First-principles data

| Formula | Symmetry | Functional | Largest spin moment on one atom [μB] | observed |
|---|---|---|---|---|
| Ir1 O6 Sr3 Zn1 | R-3c, rhombohedral | PBEsol | 0.554 | ordered moment = 0.87 μB (for Ir, at 1.5 K, by neutron diffraction, on a powder) |